Crystal & Space group & Case & Theory & Remark & Result & experiment \\
\hline
BaSrO$_4$ & P4/mmm & 1/1 SL & r2SCAN meta-GGA & - & ρ 5.201 g/cm³; mean NN distance 1.870 angstrom; a-axis length 3.693 angstrom; unit cell dimension c 6.765 angstrom; avg. distance from Ba to its 10 NNs 2.700 angstrom; avg. distance from Sr to its 10 NNs 2.699 angstrom & - \\
tungsten ditelluride & - & isolated sheet, two monolayers stacked with a 180° twist, tellurium over hollow sites & WC & - & electron affinity χ 3.67 eV & - \\
Hf2SSeTe2 & P3m1 & - & DFT-LDA & - & computed energy band gap 0.00 eV & - \\
Mn2S2TeSe & Pm & 1 + 1 superlattice & LDA (VWN) & - & density of states within about 0.4 eV of the Fermi energy 0.578 states/eV per atom; spin polarization near the Fermi level -23.79 %; maximum site-projected spin moment 2.591 μB & - \\
hafnium diselenide & - & isolated sheet, bilayer, parallel stacking, Se over Se & DFT-LDA & - & computed E$_g$ (direct) 1.266 eV & - \\
Li4Ag2BiSb & P-4m2 & 3 + 3 superlattice & r2SCAN meta-GGA & - & ρ 6.357 g/cm³; mean NN distance 2.886 angstrom; a-axis length 4.748 angstrom; unit cell dimension c 19.96 angstrom; avg. distance from Bi to its 8 NNs 2.932 angstrom; avg. distance from Sb to its 8 NNs 2.866 angstrom & - \\
molybdenum ditelluride & - & isolated sheet, 180°-twisted bilayer, Te-on-Te stacking & HSE06 hybrid DFT & - & electron affinity χ 3.60 eV & - \\
TiCo$_2$Al & P4/mmm & - & DFT (PBE) & - & density of states within about 0.4 eV of the Fermi energy 0.583 states/eV per atom; spin polarization near the Fermi level 34.10 %; maximum site-projected spin moment 0.537 μB & TiCo2Al (Fm-3m): ordered moment 0.35 μB (for Co) \\
ScInN$_2$ & P3m1 & 2/2 SL & r2SCAN meta-GGA & - & electron band mass 0.22 m0 & - \\
Cu$_3$Sn & P6$_3$/mmc & - & SevenNet-0 (machine-learned potential) & - & volume 14.5 Å³/atom & Cu3Sn (Cmcm): volume 14.29 Å³/atom (293 K, diffraction) \\
Ba$_2$Ag$_2$BiAs & P-3m1 & 2/2 SL & PET-MAD-S 1.6 (machine-learned potential) & - & E$_f$ -0.86 eV atom⁻¹ & - \\
Zn$_2$Cd$_2$S$_2$TeSe & P-42$_1$m & 2/2 SL & HSE06@PBE & - & computed energy band gap 1.73 eV & - \\
tin ditelluride & - & isolated sheet, 180°-twisted bilayer, Te-on-Te stacking & RPBE+D3 & doubtful & density of states within about 0.2 eV of the Fermi energy 0.452 states/eV per atom & - \\
InGaSTe & - & isolated sheet & DFT-LDA & doubtful: it includes the strain energy of another functional's geometry & E$_f$ -0.40 eV atom⁻¹ & - \\
Ta4MoWCo2 & P4/mmm & 1 + 1 superlattice & DFT-LDA & doubtful: it includes the strain energy of another functional's geometry & E$_f$ -0.07 eV atom⁻¹ & - \\
indium monoselenide & - & isolated sheet, 2L, θ = 0°, Se-over-hollow registry & PBE+D3(BJ) & - & electron affinity χ 4.60 eV & - \\
CdHgZn$_2$Se$_2$Te$_2$ & Pc & 2/2 SL & PET-OMat-S (machine-learned potential) & - & E$_f$ -0.46 eV atom⁻¹ & - \\
cubic SrTiO3 & Pm-3m & - & GW (G0W0@PBE) & - & computed energy band gap 3.20 eV & band gap 3.25 eV (perovskite, indirect) \\
BiSbSe3 & - & sheet, two layers, turned 180°, Se over Se & r2SCAN meta-GGA & doubtful & ionization potential 5.73 eV & - \\
BeFeCoSi & F-43m & - & RPBE & doubtful & density of states within about 0.4 eV of the Fermi energy 0.531 states/eV per atom & - \\
PtSSe & - & isolated sheet, 2L, parallel, top-layer Se over bottom-layer S & DFT-LDA & doubtful & electron affinity χ 5.60 eV & - \\
Hf$_4$CN$_3$ & C2/m & - & PET-OMAD-S (machine-learned potential) & - & bulk modulus B 257 GPa & - \\
yttrium tantalate & I-4m2 & - & SevenNet-0 (machine-learned potential) & - & volume 15.2 Å³/atom & YTaO4 (P2/c): volume 12.22 Å³/atom (diffraction) \\
Al6SnAu & P4/mmm & 1 + 1 superlattice & r2SCAN meta-GGA & doubtful: the k-mesh, or the interpolation on it, may be too coarse & density of states within about 0.4 eV of the Fermi energy 0.406 states/eV per atom & - \\